Simulation summary

YFe$_3$ (P6$_3$/mmc, No. 194) by r²SCAN + SOC => spin contribution to the magnetization 1.21 T [experimental value: YFe3 (R-3m): saturation moment per atom = 1.31 μB]
Fe4Rh (I4/mmm) by r²SCAN + SOC => spin contribution to the magnetization 2.31 T [experimental value: Fe0.8Rh0.2 (alloy): saturation moment per atom = 2.42 μB]
Y$_{12}$MgFe$_6$ (Im$\bar{3}$, No. 204) by r²SCAN + SOC => spin contribution to the magnetization 0.20 T
YCoRh (Imma, No. 74) by r²SCAN + SOC => spin contribution to the magnetization 0.41 T
MnNi6Al (P4/mmm) by r²SCAN + SOC => spin contribution to the magnetization 0.85 T [experimental value: MnNi6Al (alloy, Pm-3m): saturation moment per atom = 0.4662 μB (vibrating sample magnetometer down to 4.2 K)]
K$_2$EuBe$_2$F$_8$ (R$\bar{3}$m, No. 166) by r²SCAN + SOC => spin contribution to the magnetization 0.48 T
Fr$_2$OsCl$_6$ (Fm$\bar{3}$m, No. 225) by r²SCAN + SOC => spin contribution to the magnetization 0.09 T
CrMnCoSi (F$\bar{4}$3m, No. 216) by r²SCAN + SOC => spin contribution to the magnetization 0.50 T
La$_3$Fe$_2$Ge$_2$N$_3$ (I4/mmm, No. 139) by r²SCAN + SOC => spin contribution to the magnetization 0.30 T
WFe5 (F-43m) by r²SCAN + SOC => spin contribution to the magnetization 1.81 T
Co$_2$NbIn (Fm$\bar{3}$m, No. 225) by r²SCAN + SOC => spin contribution to the magnetization 0.40 T
Ti$_5$VCo$_4$ (P4/mmm, No. 123) by r²SCAN + SOC => spin contribution to the magnetization 0.11 T
HfZrFeCo (F-43m) by r²SCAN + SOC => spin contribution to the magnetization 0.23 T
RhPt$_3$ (Pm$\bar{3}$m, No. 221) by r²SCAN + SOC => spin contribution to the magnetization 0.38 T
C$_{12}$H$_{12}$GdNaO$_{12}$ (C222$_1$, No. 20) by r²SCAN + SOC => spin contribution to the magnetization 0.21 T
CrFe4Ga (Imma) by r²SCAN + SOC => spin contribution to the magnetization 1.18 T
Mn$_2$Ni$_9$In (P4/mmm, No. 123) by r²SCAN + SOC => spin contribution to the magnetization 0.99 T
MgCr$_2$Te$_4$ (Fd$\bar{3}$m, No. 227) by r²SCAN + SOC => spin contribution to the magnetization 0.36 T
Fe$_{21}$Al$_2$B$_6$ (Fm$\bar{3}$m, No. 225) by r²SCAN + SOC => spin contribution to the magnetization 1.91 T
Ti$_3$Fe$_2$In (P4/mmm, No. 123) by r²SCAN + SOC => spin contribution to the magnetization 0.12 T
BaAg4Cu3F12 (Im-3) by r²SCAN + SOC => spin contribution to the magnetization 0.12 T
thiospinel Ni2CoS4 (Fd-3m) by r²SCAN + SOC => spin contribution to the magnetization 0.08 T
MnPd$_4$Ag$_3$ (I4/mmm, No. 139) by r²SCAN + SOC => spin contribution to the magnetization 0.44 T
LiEu$_2$(CN$_2$)I$_3$ (Fd$\bar{3}$m, No. 227) by r²SCAN + SOC => spin contribution to the magnetization 0.74 T